{"formula": "Bi", "sg": "Fm-3m", "xc": "GGA-PBE", "V/N [Å³/atom]": 31.9, "observed": "Bi (R-3m): volume = 35.39 Å³/atom (diffraction)"}